GaAl3P2As2 (Amm2)
functional: MS-PBEl
average volume per atom: 22.0 Å3/atom

rocksalt indium phosphide
functional: HSE06
average volume per atom: 20.6 Å3/atom
expt.: InP (F-43m): volume 25.27 Å³/atom (diffraction)

orthorhombic NbMo3 (No. 71)
functional: r²SCAN
average volume per atom: 16.1 Å3/atom

rhombohedral ScAsO3 (No. 160)
functional: r²SCAN
average volume per atom: 14.5 Å3/atom